First-principles data

formula; measured; theory; remark; highest phonon wavenumber at q = 0 (without LO–TO splitting) [cm-1]
zircon-type LuVO4; highest zone-centre phonon = 901 cm⁻¹ (Raman); HSEsol; without LO-TO splitting; 962